Experimentally, bulk Ni4Mo (I4/m) has a band gap of 0 eV (metallic, no gap). With HSE06, we obtain for Ni4Mo (101) (I4/m, tetragonal) (film thickness 11.9 Å) a calculated E_gap of 0.0 eV.
With MACE-MPA-0 (machine-learned potential), we obtain for PtPu2 (001) (Pnma, orthorhombic) (film thickness 18.4 Å) a surface energy γ of 1.0 J/m².
Calculations on TiHf2N (010) (Immm, orthorhombic) (film thickness 10.2 Å) with PBEsol yield a WF of 3.5 eV.
With PBEsol, we obtain for ZnAgScY (F-43m, cubic) a near-Fermi-level density of states (DOS, window half-width ≈ 0.2 eV) of 0.975 states/eV per atom, a mean magnitude of the group velocity on the Fermi surface of 3.131 10⁵ m/s, a Voigt–Reuss–Hill shear modulus of 31.32 GPa, a modulus of elasticity (Hill average) of 82.92 GPa, a stiffness matrix element C11 of 106.7 GPa and a stiffness matrix element C12 of 64.22 GPa.
With r2SCAN+D3(BJ)-ATM, we obtain for IrRb4O4 (100) (I4/m, tetragonal) (film thickness 12.2 Å) (remark: not the ground state) a magnetic moment of 0.3 μ_B/atom.
With HSE06, we obtain for Re substituting for Sn in Cu2ZnSnSe4 (I-42m) (1 in 5) a substitution energy E_sub of 2.5 eV.
With r2SCAN+SOC, we obtain for the Pd_Ag defect (next to 4 Ag and 8 Al) in Al5Ag3 (P-4m2, tetragonal) (1-in-12 replacement) a substitution energy E_sub of -1.5 eV.
Calculations on the neutral H_i defect in TlMg2 (P31m, trigonal) (54-atom simulation cell, Mg-rich chemical potentials) with PET-MAD-S 1.6 (machine-learned potential) yield an E_f of 0.3 eV.